| formula | space group | case | theory | remark | result | measured |
|---|---|---|---|---|---|---|
| AgGeInSe₄ | I-4, No. 82 | +1% [001] uniaxial strain | r2SCAN | without LO-TO splitting | highest-frequency Γ mode without LO–TO splitting 272 cm-1 | - |
| gallium tin oxide (GaSnO₃) | P-31m, No. 162 | - | r2SCAN | - | mass density 5.344 g/cc; ⟨d_NN⟩ 1.956 Å; a-axis length 5.261 Å; lattice constant c 6.130 Å; mean distance between the tin site and the 6 closest atoms 2.065 Å | - |
| F₂HNa | P6₃/mmc, No. 194 | - | RPA@r2SCAN | - | E_f -2.3 eV per atom | F2HNa (R-3m): formation enthalpy -920.5 kJ/mol, or -2.385 eV/atom (298.15 K, evaluated thermochemical table) |
| francium copper chloride (Fr₂CuCl₅) | P4/mmm, No. 123 | - | PBEsol | - | total magnetic moment per atom 0.1 Bohr magnetons per atom | - |